First-principles data

rSCAN run on tetragonal Sc2O2Te [I4/mmm], under uniaxial strain of -2% in the [001] direction finished: calculated bandgap = 0.35 eV
GW (G0W0@PBE) run on trigonal ordered Mg0.5Zn0.5O [P3m1], biaxial ε_∥ = +3%, (0001) plane finished: calculated bandgap = 3.31 eV; vs experimental value: Mg0.5Zn0.5O (alloy, P63mc): band gap 4.5 eV (film)
HSE06@PBE run on h-BN, under uniaxial strain of +2.4% in the [1-100] direction finished: calculated bandgap = 4.70 eV; vs experimental value: unstrained BN (hexagonal, P63/mmc): band gap 6.4 eV (approximate)
PBE run on Y2OSe2, sheet (remark: doubtful: the gap is so narrow that the bands may be crossed or inverted) finished: calculated bandgap = 0.11 eV
HSE06 run on tetragonal tin oxide SnO2 [I41/amd], constrained to the TiO2 lattice finished: calculated bandgap = 4.93 eV; vs experimental value: unstrained SnO2 (phase not stated): band gap 3.5 eV (before swift heavy ion irradiation)
HSE06 run on hexagonal gallium antimonide GaSb [P63/mmc] finished: calculated bandgap = 0.00 eV; vs experimental value: GaSb (sphalerite, F-43m): band gap 0.7 eV
PBEsol+D3(BJ) run on trigonal ordered Ga0.5Al0.5Bi [P3m1], biaxial ε_∥ = +2%, (0001) plane finished: calculated bandgap = 0.00 eV
PBEsol run on monoclinic yttrium scandium aluminum nitride Y2Sc2AlN5 [Cm], under uniaxial strain of -1.2% in the [100] direction finished: calculated bandgap = 0.38 eV